Within r2SCAN+rVV10, RhKTe2 (space group R-3m, No. 166) is found to have a computed band gap of 0.72 eV. Within HSE06 hybrid DFT, HfYONTe (space group P-3m1, No. 164) is found to have a computed band gap of 0.46 eV. Ga2In2GeSiAs4 (space group Imm2, No. 44) was studied in r2SCAN+rVV10, where its computed band gap equals 0.57 eV. TaMgBa2O6 (space group Fm-3m, No. 225) was studied in r2SCAN meta-GGA, where its computed band gap equals 0.00 eV. Within HSE06 hybrid DFT, MoWTe2S2 (space group Pmma, No. 51) is found to have a computed band gap of 1.02 eV. Ba2NbSbO6 (space group R3) was studied in HSE06 hybrid DFT, where its computed band gap equals 3.27 eV. Within DD-r2SCANH with spin-orbit coupling, ScCsP2S6 (space group P312, No. 149) is found to have a computed band gap of 4.45 eV. ZnThN2 (space group P4/mmm) was studied in HSE06 hybrid DFT, where its computed band gap equals 0.00 eV. Within HSE06 hybrid DFT, Na3CrF6 (space group P21/c) is found to have a computed band gap of 6.01 eV. RuBa3H6O (space group P4/mbm, No. 127) was studied in r2SCAN meta-GGA, where its computed band gap equals 2.52 eV. TaCu3Te4 (space group Pc, No. 7) was studied in HSE06 hybrid DFT, where its computed band gap equals 0.00 eV. Ti2Hf3Si3B (space group P63/mcm, No. 193) was studied in r2SCAN meta-GGA, where its computed band gap equals 0.00 eV. Within r2SCAN meta-GGA, Cu3TaPo4 (space group P3m1, No. 156) is found to have a computed band gap of 0.00 eV. LiNaKP7 (space group P212121, No. 19) was studied in HSE06 hybrid DFT, where its computed band gap equals 2.94 eV. Within r2SCAN meta-GGA, Al8SiSb6Te (space group F-43m, No. 216) is found to have a computed band gap of 0.86 eV. beta-CuCl was studied in DD-r2SCANH with spin-orbit coupling, where its computed band gap equals 3.12 eV. Experiment gives CuCl (γ) a band gap of 3.4 eV (direct). AlMg8O (space group P3m1, No. 156) was studied in r2SCAN meta-GGA, where its computed band gap equals 0.00 eV. Within r2SCAN meta-GGA, Mo4ZrGe3 (space group I4/mcm, No. 140) is found to have a computed band gap of 0.00 eV. Within r2SCANh, Nb5Ba3O14N (space group Cm, No. 8) is found to have a computed band gap of 1.63 eV. Within HSE06 hybrid DFT, MgNaCs3Se2I2 (space group I-4m2, No. 119) is found to have a computed band gap of 3.67 eV. CrAgP2S6 (space group P312, No. 149) was studied in HSE06 hybrid DFT, where its computed band gap equals 1.84 eV. Experimentally, CrAgP2S6 (P2/c) has an optical gap of 1.32 eV (300 K, absorption onset from transmission and reflection). Al3BC (space group P63cm, No. 185) was studied in HSE06 hybrid DFT, where its computed band gap equals 1.04 eV. Within HSE06+D3, Ga2Se5 (space group I4/m, No. 87) is found to have a computed band gap of 2.28 eV. BeCl2 (space group Cmce, No. 64) was studied in HSE06+D3, where its computed band gap equals 6.83 eV. Within an optimally tuned hybrid, 3C-SiC is found to have a computed band gap of 2.52 eV. In the lab, SiC (F-43m) shows a band gap of 2.39 eV (cubic, 300 K). Within HSE06 hybrid DFT, Be2InGa3Sn2As8 (space group P-4) is found to have a computed band gap of 1.34 eV. Within HSE06 hybrid DFT, HfZrSe2 (space group P-6m2) is found to have a computed band gap of 0.00 eV. MoWI4 (space group Cmc21, No. 36) was studied in HSE06 hybrid DFT, where its computed band gap equals 2.66 eV. Within r2SCAN+U, Mo2P4O15 (space group P21, No. 4) is found to have a computed band gap of 2.88 eV. Within HSEsol, K2Hf3O8 (space group C2/m, No. 12) is found to have a computed band gap of 3.86 eV. Within r2SCAN meta-GGA, MoTa2Si6 (space group C222, No. 21) is found to have a computed band gap of 0.00 eV. Cs2MgCd2Te4 (space group Pnma) was studied in r2SCAN+rVV10, where its computed band gap equals 2.36 eV.